{"formula": "Ga5AlN2P4", "sg": "P3m1", "case": "+1.6% biaxial strain in the (11-20) plane", "xc": "SG4", "frequency of the lowest Γ-point optical mode (negative values denote imaginary frequencies) [cm⁻¹]": 48.79}
{"formula": "AlB2-type ScB2", "xc": "TM", "volume per atom [Å3/atom]": 9.9, "expt.": "volume 10.08 Å³/atom (diffraction)"}
{"formula": "niobium vanadium nitride (NbVN)", "sg": "P4/nmm", "xc": "HSE06", "remark": "without LO-TO splitting", "highest optical phonon frequency at Γ [cm⁻¹]": 575}
{"formula": "GdSnAl3", "sg": "I4mm", "xc": "r2SCAN", "remark": "without LO-TO splitting", "highest optical phonon frequency at Γ [cm⁻¹]": 344}
{"formula": "ordered Si0.5Ge0.5", "sg": "Pmma", "xc": "optB88-vdW", "volume per atom [Å3/atom]": 22.2}
{"formula": "ordered SnPbS0.5Se1.5", "sg": "R3m", "xc": "r2SCAN", "remark": "doubtful: the gap is so narrow that the bands may be inverted", "electron effective mass m* [m₀]": 0.25}
{"formula": "hexagonal MnCoGe", "sg": "P63/mmc", "case": "+2.4% biaxial strain in the (10-10) plane", "xc": "PBEsol+SOC", "total magnetic moment per atom [μB per atom]": 1.14, "expt.": "unstrained MnCoGe (Ni2In type, P63/mmc): saturation moment per atom 0.9 μB"}
{"formula": "Hg7S6Se", "sg": "R3m", "xc": "Stillinger-Weber (force field)", "elastic stiffness constant C44 [GPa]": 21.03, "ν_VRH": 0.342, "longitudinal wave speed cL in a polycrystal [km s⁻¹]": 3.528, "transverse wave speed cT in a polycrystalline solid [km s⁻¹]": 1.730, "Debye temperature from elastic constants [K]": 196.5}